When Nb5C2 (space group C2/c, monoclinic) is calculated with HSE06, the electronic density of states near the Fermi level (within about 0.4 eV) is 0.453 states/eV per atom.

We ran r2SCAN+SOC on bismuth substituting for tin (BiSn) in MoRh6Sn (space group P4/mmm, tetragonal) (1/4 substitution) and found that its electronic density of states near the Fermi level (within about 0.4 eV) is 0.664 states/eV per atom.

When a neutral Ga vacancy (site 1 of 3) in Mg2PdGa8 (space group P4/mmm) (33-atom cell) is calculated with PBEsol (remark: doubtful: a reported test of magnetic order or of stability may not show what is said of it), the electronic density of states near the Fermi level (within about 0.4 eV) is 0.338 states/eV per atom.

When Pd2AuAgSn4 (space group P2/m, monoclinic) is calculated with mBEEF, the electronic density of states near the Fermi level (within about 0.4 eV) is 0.351 states/eV per atom.

When hafnium substituting for zirconium (HfZr) in ZrNi2Al5 (space group C2/m, monoclinic) (1/4 substitution) is calculated with HSE06 (remark: doubtful), the electronic density of states near the Fermi level (within about 0.4 eV) is 0.199 states/eV per atom.

When a neutral vanadium vacancy defect (Va(V)) in Hf2V3Rh (space group R-3m, rhombohedral) (24-atom host supercell) is calculated with HSE06, the electronic density of states near the Fermi level (within about 0.4 eV) is 0.665 states/eV per atom.

When Ti2B (space group C2/m) is calculated with HSE06, the electronic density of states near the Fermi level (within about 0.4 eV) is 0.439 states/eV per atom.

When thallium substituting for indium (TlIn) in ZnIn2 (space group Fm-3m, cubic) (1/16 substitution) is calculated with HSE06 (remark: doubtful), the electronic density of states near the Fermi level (within about 0.4 eV) is 0.274 states/eV per atom.

We ran r2SCAN+SOC on arsenic substituting for silicon (AsSi) in MgLaPdSi2 (space group I-4m2, tetragonal) (1/10 substitution) and found that its electronic density of states near the Fermi level (within about 0.4 eV) is 0.241 states/eV per atom.

We ran LDA on Ti2RhGa3 (space group P6_3/mmc, hexagonal) and found that its electronic density of states near the Fermi level (within about 0.4 eV) is 0.613 states/eV per atom.

We ran r2SCAN+SOC on silicon substituting for aluminum (SiAl) in Sc3Zn8Al (space group R3m, rhombohedral) (1/4 substitution) and found that its electronic density of states near the Fermi level (within about 0.4 eV) is 0.550 states/eV per atom.

When C substituting for N (site 1 of 2) in Hf4SiN3 (space group P63/mmc) (1 in 18) is calculated with HSE06 (remark: doubtful: the k-mesh, or the interpolation on it, may be too coarse), the electronic density of states near the Fermi level (within about 0.4 eV) is 0.298 states/eV per atom.

When a neutral chlorine vacancy defect (VCl) (6-fold site) in Ac4CoCl5 (space group C2/m, monoclinic) (30-atom host supercell) is calculated with r2SCAN+rVV10, the electronic density of states near the Fermi level (within about 0.4 eV) is 0.389 states/eV per atom.

We ran rev-vdW-DF2 on TiTe (space group P4/nmm, tetragonal) (remark: doubtful: it relaxed to a cell whose proportions differ from the given one's by over 8%) and found that its electronic density of states near the Fermi level (within about 0.4 eV) is 0.800 states/eV per atom.

When D03 Fe3Al is calculated with PBEsol, the electronic density of states near the Fermi level (within about 0.4 eV) is 1.049 states/eV per atom, the electron spin polarization in an energy window around EF is -18.10 % and the largest local spin magnetic moment μ_spin is 2.346 μB. When it is measured, the ordered moment is 1.5 μB (for Fe).

We ran r2SCAN on a neutral lanthanum vacancy defect (VLa) in La2AgSi3 (space group P-6m2, hexagonal) (24-atom host supercell) and found that its electronic density of states near the Fermi level (within about 0.4 eV) is 0.549 states/eV per atom.

When zinc substituting for gallium (ZnGa) in Sc2AgGa (space group P4/mmm, tetragonal) (1/8 substitution) is calculated with r2SCAN, the electronic density of states near the Fermi level (within about 0.4 eV) is 0.687 states/eV per atom.

We ran HSE06 on Al substituting for Zn in Pd9CuZn2 (space group P4/mmm) (1 in 8) and found that its electronic density of states near the Fermi level (within about 0.4 eV) is 0.629 states/eV per atom.

When a neutral iron antisite on the silicon site (FeSi) in ZrFe10Si2 (space group C2/m, monoclinic) (26-atom host supercell) is calculated with HSE06, the electronic density of states near the Fermi level (within about 0.4 eV) is 0.387 states/eV per atom, the electron spin polarization in an energy window around EF is -29.09 %, the net spin magnetization integrated over the cell is 54.94 μB and the largest local spin magnetic moment μ_spin is 3.135 μB.

We ran PBEsol on a neutral antimony antisite on the gold site (SbAu) (next to 5 In and 3 Sb) in Au4In3Sn3Sb2 (space group Cm, monoclinic) (36-atom host supercell) and found that its electronic density of states near the Fermi level (within about 0.4 eV) is 0.421 states/eV per atom.

When Sr2Pt2Sn (space group P-1, triclinic) is calculated with PBEsol, the electronic density of states near the Fermi level (within about 0.4 eV) is 0.478 states/eV per atom.

We ran vdW-DF-cx on L12 MnPt3 (space group Pm-3m) and found that its electronic density of states near the Fermi level (within about 0.4 eV) is 0.835 states/eV per atom, its electron spin polarization in an energy window around EF is 35.36 % and its largest local spin magnetic moment μ_spin is 3.795 μB. Measurements on it find an ordered moment of 3.6 μB (for Mn).

When tellurium substituting for sulfur (TeS) (site 2 of 2) in TaS2 (space group R-3m, rhombohedral) (1/16 substitution) is calculated with HSE06+D3(BJ), the electronic density of states near the Fermi level (within about 0.4 eV) is 0.358 states/eV per atom.

When Ca2ScPd4Ge3 (space group P-4m2, tetragonal) is calculated with r2SCAN+rVV10, the electronic density of states near the Fermi level (within about 0.4 eV) is 0.543 states/eV per atom.

We ran rVV10 on HfTa2SnSe8 (space group P2/m, monoclinic) and found that its electronic density of states near the Fermi level (within about 0.4 eV) is 0.230 states/eV per atom.

We ran r2SCAN on Ge substituting for In in SrMg5In2 (space group Immm) (1 in 6) and found that its electronic density of states near the Fermi level (within about 0.4 eV) is 0.341 states/eV per atom.

When NbSe2 (space group P6_3/mmc, hexagonal) is calculated with rVV10 (remark: doubtful: the cell's symmetry or starting geometry may have kept it from a lower structure), the electronic density of states near the Fermi level (within about 0.4 eV) is 0.653 states/eV per atom.

When a neutral palladium antisite on the yttrium site (PdY) in YPdSn (space group P31m, trigonal) (27-atom host supercell) is calculated with r2SCAN+SOC, the electronic density of states near the Fermi level (within about 0.4 eV) is 0.472 states/eV per atom.

We ran PBEsol on VRh2Ga (space group P4/mmm, tetragonal) and found that its electronic density of states near the Fermi level (within about 0.4 eV) is 0.665 states/eV per atom.

When ZrIrNi (space group P2_1/m, monoclinic) is calculated with HSE06, the electronic density of states near the Fermi level (within about 0.4 eV) is 0.549 states/eV per atom.

When titanium substituting for manganese (TiMn) in MnB (space group I4_1/amd, tetragonal) (1/16 substitution) is calculated with HSE06, the electronic density of states near the Fermi level (within about 0.4 eV) is 0.274 states/eV per atom, the electron spin polarization in an energy window around EF is -9.41 %, the net spin magnetization integrated over the cell is 38.8 μB and the largest local spin magnetic moment μ_spin is 2.990 μB.

We ran PBEsol on a neutral selenium antisite on the silver site (SeAg) in Y4AgSeS2 (space group P2/m, monoclinic) (32-atom host supercell) and found that its electronic density of states near the Fermi level (within about 0.4 eV) is 0.479 states/eV per atom.